[DFT-PBEsol] TaSi₂C₃ (P3m1, #156), +3% strain along the [0001] axis, no transverse cell relaxation: electronic DOS in a window of about ±0.2 eV centered on the Fermi energy = 0.425 states/eV per atom, ΔE vs. the undeformed cell = 13.57 meV atom⁻¹, σ_uniaxial (tensile > 0) = 12.18 GPa
[DFT-PBE] Sr₃Zr₂NbO₉ (P3̄m1, #164), +0.75% strain applied along the [112̄0] axis (remark: doubtful: the cells may differ in a second way, such as a distortion that only some of them made, so their differences needn't come from the stated change): distance from strontium to the closest atom in its first coordination shell = 2.910 Å
[DFT-PBE] HgTe (P3221), +2% biaxial strain in the (0001) plane: lowest zone-centre optic mode frequency (negative when imaginary) = 17.93 cm⁻¹
[DFT-PBE] Cd₃ZnSe₃Te (P3m1, #156): calculated VBM–CBM gap = 0.59 eV
[HSE06@PBE] cubic SrHfO3 (Pm-3m), at 4 GPa: calculated direct gap Eg,dir = 5.871 eV; vs experimental value: SrHfO3 (Pnma): band gap = 6.1 eV (film, spectroscopic ellipsometry)
[DFT-PBE] CuCo₂O₃ (I4/mmm, #139) (remark: not the ground state): magnetization M = 0.95 μB/atom
[DFT-PBEsol] NbTaRuCo₅ (Pmm2, #25), at a pressure of 2.5 GPa: electronic DOS in a window of about ±0.2 eV centered on the Fermi energy = 0.990 states/eV per atom
[TPSS] Au₂Bi₅ (I4/mmm, #139), at a pressure of 8 GPa: calculated VBM–CBM gap = 0.00 eV
[DFT (LDA)] Y₂In₃GaN₆ (Cm, #8): directionally averaged hole effective mass (harmonic mean) = 1.482 m_e
[MACE-MPA-0 (machine-learned potential)] SnBi₂Te₄, nanosheet (remark: without LO-TO splitting): top zone-centre optical mode = 159 cm⁻¹
[PBE+U] AgNiMnO₄ (Imma, #74): average volume per atom = 11.6 A^3/atom
[DFT (LDA)] HgIn (R3̄m, #166): average volume per atom = 23.8 A^3/atom; vs experimental value: volume = 24.12 Å³/atom (diffraction)
[PET-OMat-S (machine-learned potential)] HfZr₂CN₂ (Immm, #71): enthalpy of formation = -1.57 eV atom⁻¹
[SevenNet-0 (machine-learned potential)] LaBiAl₂O₆ (I4̄2m, #121): average volume per atom = 11.0 A^3/atom
[MACE-MPA-0 (machine-learned potential)] cubic perovskite YAlO₃: lowest zone-centre optic mode frequency (negative when imaginary) = -47.14 cm⁻¹
[WC] PtFe₃ (P4/mmm, #123), in the unit cell of MnFe₃: magnetization M = 1.62 μB/atom; vs experimental value: unstrained PtFe3 (Cu3Au (L1_2) type, ordered, Pm-3m): saturation moment per atom = 2.2 μB (extrapolated to 0 K, magnetization)